We ran DFT (r2SCAN) on Fe5Ir2Ga [P4/mmm] and found that its largest atom-resolved magnetic moment is 3.14 μB, its μ_0M_s is 1.77 T, its absolute value of the spin polarization at E_F is 64 % and its energy by which FM order is favored over the best competing order is 14 meV per magnetic atom.

When monoclinic MnRhZrO₅ [P2₁/c] is calculated with r2SCAN+U, the ρ_calc is 6.36 g cm⁻³ and the energy relative to the most stable decomposition products is 23 meV/atom.

When spinel zinc aluminum selenide is calculated with DFT (r2SCAN), the magnetic moment per atom is 0.00 μ_B/atom.

When tetragonal Na₂ZnSnO₄(110) surface [I-42m] is calculated with DFT (r2SCAN), the γ_surf is 0.78 J/m2.

We ran DFT (PBEsol) on tetragonal LuCoC [P4₂/mmc] and found that its bulk modulus B_0 is 160 GPa.

We ran r2SCAN+rVV10 on triclinic LaHfO₂(AsO₄) [P-1] and found that its E_f is -3.04 eV/atom.

When hexagonal TaWMn₃Ge [P6₃mc] is calculated with DFT (r2SCAN), the volume is 13.5 Å³ per atom.

When trigonal NiHfTe₄ [P-3m1] is calculated with r2SCAN+rVV10, the volume is 26.6 Å³ per atom.

We ran DFT (r2SCAN) on BaPt2O5 [P-3m1] and found that its ρ_calc is 8.86 g cm⁻³, its energy relative to the most stable decomposition products is 33 meV/atom and its cohesive energy E_c is 4.74 eV/atom.

We ran r2SCAN+DMFT at 600 K with a fixed double counting, paramagnetic on orthorhombic ReCoB [Pnma] (double counting: fixed, bands: r2scan, kelvin: 600) and found that its band gap of the paramagnetic state from DMFT is 0.0 eV, its m*/m_band (DMFT) is 1.16, its Sommerfeld parameter γ per f.u. in dynamical mean-field theory (DMFT) is 4.7 mJ/(mol K²), its largest PM-state long-lived site magnetic moment along one axis calculated with DMFT is 0.09 μB and its largest DMFT instantaneous on-site magnetic moment (z component) is 1.39 μB.

When monoclinic AgGeSiTe₄ [C2] (spin-paired calculation) is calculated with r2SCAN+rVV10, the calculated VBM–CBM gap is 0.00 eV.

When monoclinic Al₃O₄ [C2/m] is calculated with DFT (r2SCAN), the volume is 9.9 Å³ per atom.

We ran AFQMC on the volume (with the RPA's size correction and r2SCAN+rVV10's curve) on orthorhombic K₂TiO₂S [Cmcm] and found that its equilibrium volume V_0 from auxiliary-field QMC is 18.82 Å³ per atom and its B_0 (AFQMC) is 39 GPa.

When tetragonal In₅Ge₃ [I4/mcm] is calculated with DFT (r2SCAN), the magnetic moment per atom is 0.00 μ_B/atom.

When GdBiO3 [P31m] is calculated with DFT (r2SCAN), the E_f is -2.43 eV/atom.

We ran DFT (r2SCAN) on SnSi6 [P21/m] and found that its E_f is 0.06 eV/atom.

When HfCoSn [P-62m] (double counting: fixed, bands: pbesol, kelvin: 600) is calculated with PBEsol+DMFT at 600 K with a fixed double counting, paramagnetic, the band gap of the paramagnetic state from DMFT is 0.0 eV, the m*/m_band (DMFT) is 1.34, the Sommerfeld parameter γ per f.u. in dynamical mean-field theory (DMFT) is 3.0 mJ/(mol K²), the largest PM-state long-lived site magnetic moment along one axis calculated with DMFT is 0.22 μB and the largest DMFT instantaneous on-site magnetic moment (z component) is 1.44 μB.

When tetragonal RbLiS [P4/nmm] is calculated with DFT (r2SCAN), the volume is 23.6 Å³ per atom. Experiment gives it a volume of 23.67 Å³/atom (diffraction).

When monoclinic PdTaBO₆ [P2₁/c] is calculated with DFT (r2SCAN), the magnetic moment per atom is 0.00 μ_B/atom.

When Ba5TbTe3 [P4/nmm] is calculated with DFT (r2SCAN) (remark: 4f moments left out; the magnetic order is undecided), the magnetic moment per atom is 0.08 μ_B/atom.

When monoclinic GeSb₂Se₆ [P2₁/m] is calculated with r2SCAN+rVV10, the volume is 26.9 Å³ per atom.

When tetragonal AgCo₅O₈ [I-4m2] is calculated with r2SCAN+U, the volume is 9.8 Å³ per atom.

When LaMnFeCrN4 [P31] (no spin) is calculated with DFT (r2SCAN), the volume is 11.5 Å³ per atom.

When orthorhombic LaSbTe₃ [Pnma] is calculated with r2SCAN+rVV10, the ρ_calc is 6.33 g cm⁻³, the energy relative to the most stable decomposition products is 78 meV/atom and the cohesive energy E_c is 3.86 eV/atom.